First-principles data

Formula	Space group	System	Theory	Average volume per atom [A^3/atom]	experiment
ordered W₀.₅Mo₀.₅Se₂	P-3m1	biaxial ε∥ = +4.5%, (0001) plane	PET-OMAD-S+D3(BJ) (machine-learned potential)	20.0	-
Gd4CoIn	F-43m	-	PBE+U	26.8	-
AlGaZnO₄	R3m	-1.5% axial strain in the [11-20] direction	PBE	10.7	-
L12 TiPd3	Pm-3m	-	LDA	14.1	volume 13.94 Å³/atom (diffraction)